Hf3SnS8, sheet, on the lattice of SnPt3S8
functional: HSEsol
electron affinity χ: 6.10 eV

BaSr₂P₂O₈ (R-3m, rhombohedral), ε_biax = +4.5% in the (0001) plane
functional: DFT (r2SCAN)
calculated band gap: 5.57 eV

W₃MoO₁₂ (I4mm, tetragonal)
functional: DFT (PBE)
remark: doubtful: the gap is so narrow that the bands may be inverted
electron effective mass m*: 0.22 m0

PaOBr3 (C2/m), +3.6% shear strain between [100] and [010]
functional: CHGNet 0.3.0+D3(BJ) (machine-learned potential)
lowest zone-center optical phonon frequency (negative if imaginary): 21.25 cm⁻¹

Fe₃PtPdNi (Amm2, orthorhombic)
functional: DFT (PBE)
formation enthalpy: -0.10 eV atom⁻¹

Fe₃Ga₃N₄Cl₄ (Imm2, orthorhombic), ε_biax = +0.8% in the (001) plane
functional: DFT (PBEsol)
length of lattice vector a: 6.447 Å
unit-cell edge length b: 6.530 Å
unit-cell parameter c: 9.645 Å
density ρ: 4.699 g cm⁻³
average nearest-neighbor distance: 2.041 Å
shortest center-to-vertex distance in the N coordination polyhedron: 1.892 Å

Si5GeN8 (Cc), -1% biaxial strain in the (001) plane
functional: GLLB-SC
calculated direct gap E_g,dir: 6.904 eV

WMo3Te8 (Pm), -1.5% biaxial strain in the (001) plane
functional: PBE+D3(BJ)
DOS near E_F (about ±0.4 eV): 0.343 states/eV per atom
strain energy: 5.539 meV atom⁻¹
average in-plane stress (tensile positive): -2.285 GPa

Na₂TiMoO₆ (P4/mmm, tetragonal)
functional: MACE-MPA-0 (machine-learned potential)
remark: without LO-TO splitting
highest phonon wavenumber at q = 0 (without LO–TO splitting): 815 cm⁻¹

Mo₅Ge₃ (P6₃/mcm, hexagonal)
functional: DFT (PBEsol)
density ρ: 9.663 g cm⁻³
average nearest-neighbor distance: 2.537 Å
length of lattice vector a: 7.372 Å
unit-cell parameter c: 5.094 Å
mean radius of the first coordination shell around the molybdenum site: 2.858 Å

CaMg₂Sb₂ (P-3m1, trigonal), keeping the CaMg₂Bi₂ lattice
functional: HSE06@PBE
calculated band gap: 1.35 eV

SrZrNi₄P₄ (C2/m, monoclinic)
functional: DFT (PBE)
remark: doubtful: it includes the strain energy of another functional's geometry
formation enthalpy: -0.82 eV atom⁻¹

CsBiF₄ (R-3m, rhombohedral)
functional: DFT (r2SCAN)
density ρ: 5.840 g cm⁻³
average nearest-neighbor distance: 2.429 Å
length of lattice vector a: 4.194 Å
unit-cell parameter c: 23.40 Å
mean distance between the cesium site and the 8 closest atoms: 3.069 Å

Pb₂HfZrO₆ (Pmm2, orthorhombic)
functional: DFT (PBE)
density ρ: 8.791 g cm⁻³
average nearest-neighbor distance: 2.150 Å
length of lattice vector a: 4.155 Å
unit-cell edge length b: 8.315 Å
unit-cell parameter c: 4.265 Å
mean distance between the zirconium site and the 5 closest atoms: 2.082 Å

MoReC₂Te₂ (P2/m, monoclinic), keeping the MoReC₂Se₂ lattice
functional: DFT (PBE)
DOS near E_F (about ±0.2 eV): 0.366 states/eV per atom

HfZrPtP (P2₁/m, monoclinic)
functional: PW91
DOS near E_F (about ±0.2 eV): 0.484 states/eV per atom

HfTi₄Cr₂N₇ (R3m, rhombohedral)
functional: MACE-MPA-0 (machine-learned potential)
lowest zone-center optical phonon frequency (negative if imaginary): 72.65 cm⁻¹

CdZnSSe (Pmm2, orthorhombic), +1.6% [001] uniaxial strain, lateral dimensions fixed
functional: PBEsol+SOC
calculated direct gap E_g,dir: 0.638 eV
expt.: Cd0.5Zn0.5S0.5Se0.5 (wurtzite, P63mc): band gap 2.43 eV (film, 300 K, optical transmission)

MgCdSn₂O₆ (R3, rhombohedral)
functional: WC
electron effective mass m*: 0.23 m0

TiF2Cl2 (Cmmm), -0.5% biaxial strain in the (010) plane
functional: CHGNet 0.3.0+D3(BJ) (machine-learned potential)
volume: 22.9 A^3/atom

AuSbTe₂ (R3m, rhombohedral), ε_biax = -0.5% in the (0001) plane
functional: DFT (LDA)
volume: 26.2 A^3/atom

NaLiTaNbO₆ (R3, rhombohedral)
functional: MACE-MPA-0 (machine-learned potential)
isotropic shear modulus μ (Hill approximation): 56.17 GPa
aggregate Young's modulus Y (VRH): 139.7 GPa
C11: 171.0 GPa
C12: 39.89 GPa
C13: 52.09 GPa
C33: 190.1 GPa

iron(III) tantalate (F222, orthorhombic), -1.6% [100] uniaxial strain
functional: DFT (PBEsol)
largest single-site spin moment (m_max): 3.678 μB
strain energy: 2.719 meV atom⁻¹
uniaxial stress σ (positive in tension): -4.293 GPa
expt.: unstrained FeTaO4 (P42/mnm): ordered moment 2.96 μB (for Fe, 77 K)

InGa₃Al₂N₆ (Cm, monoclinic)
functional: DFT (PBEsol)
calculated band gap: 1.71 eV

MnFeNi₆ (P4/mmm, tetragonal), ε_biax = -2.25% in the (110) plane
functional: DFT (r2SCAN)
DOS near E_F (about ±0.4 eV): 0.533 states/eV per atom
spin polarization near the Fermi level: -47.33 %
largest single-site spin moment (m_max): 3.584 μB

Hf₄Mo₂CN₅ (P-3m1, trigonal)
functional: DFT (PBE)
DOS near E_F (about ±0.4 eV): 0.396 states/eV per atom

ZrO2 (Pca21), +0.8% uniaxial strain along [001]
functional: rigid-ion Morse (force field)
strain energy: 0.971 meV atom⁻¹
uniaxial stress σ (positive in tension): 3.417 GPa

Cr₂WHfN₄ (P3m1, trigonal), ε_biax = -1% in the (0001) plane
functional: DFT (r2SCAN)
remark: doubtful
DOS near E_F (about ±0.4 eV): 0.521 states/eV per atom
strain energy: 4.211 meV atom⁻¹
average in-plane stress (tensile positive): -6.792 GPa

MoSSe, 2D sheet
functional: HSEsol
remark: doubtful
IP: 6.48 eV

alpha-germanium telluride (R3m, rhombohedral), ε_biax = -1.6% in the (0001) plane
functional: PET-MAD-S 1.6 (machine-learned potential)
volume: 27.6 A^3/atom
expt.: unstrained GeTe (Fm-3m): volume 27.27 Å³/atom (diffraction)

FeMg₃S₈ (R-3, rhombohedral), ε_biax = -3% in the (11-20) plane
functional: DFT (PBEsol)
volume: 16.2 A^3/atom

W₄S₃Se₅ (P3m1, trigonal)
functional: DFT (LDA)
calculated direct gap E_g,dir: 0.966 eV